Computed values

barium metaniobate (Pbam), (100)-oriented surface, 6.1 Å film by HSE06 → mean NN distance 1.960 Å, z_max − z_min of the slab's atomic positions 5.251 Å, shortest interatomic distance 1.781 Å
GaSF (R3m) by rVV10 → electron effective mass 0.25 m_e
Mg5Se2S2Te (Cm) by PBEsol → formation energy -1.22 eV atom⁻¹
Bi₂RuMnP₂ (Pm) by PBEsol (remark: doubtful: it relaxed to a cell whose proportions differ from the given one's by over 8%) → cell volume per atom 18.2 Å³/atom
AuAg₃ (Pmmn) by SG4 → computed electronic band gap 0.00 eV
Zn₂GeTe₄ (I4̄2m), (101)-oriented surface, 10.6 Å film by HSE06 → computed electronic band gap 1.79 eV
SnRuSc₂ (P4/mmm), (110)-oriented surface, 4.5 Å film by vdW-DF-cx (remark: doubtful: it includes the strain energy of another functional's geometry) → surface energy γ 1.52 J m⁻²
LaNi2BiAs (P4/nmm), (100) surface, 4.4 Å film by SevenNet-l3i5 (machine-learned potential) (remark: doubtful: the cells may differ in a second way, such as a distortion that only some of them made, so their differences needn't come from the stated change) → surface energy γ 0.63 J m⁻²
Ni₂MgCa₂ (Immm), (100)-oriented surface, 6.2 Å film by r2SCAN → surface energy γ 1.01 J m⁻²
CdI2-type nickel dioxide, Ge_{Ni} defect, 1 in 9 by HSE06+D3(BJ) (remark: doubtful: it includes the strain energy of another functional's geometry) → substitutional energy -3.05 eV
Cu3Sn (P63/mmc), Sb substituting for Cu, 1 in 18 by r²SCAN+SOC (remark: doubtful) → substitutional energy 1.92 eV
Sb4S2SeTe3 (Cm) by rVV10 → orientationally averaged effective hole mass (harmonic average) 0.191 m_e
tetragonal yttrium niobate (I4₁/a), Re_{Nb} defect, 1 in 8 by DD-RSH-CAM (remark: doubtful) → computed largest gap near EF 4.151 eV; vs measured: undoped YNbO4 (C2/c): band gap = 4.4 eV (transmittance)
Zn₄SiGeO₈ (I4̄) by PBEsol → formation energy -1.86 eV atom⁻¹
L12 Rh₃Nb, Si_{Rh} defect, 16.7% Si by WC → density of states within about 0.4 eV of the Fermi energy 0.827 states/eV per atom
Ta2V2N3 (Fmmm) by PET-OMat-S (machine-learned potential) → formation energy referenced to the I4/mmm phases of V₄N₃ and Ta₄N₃ 2.626 meV atom⁻¹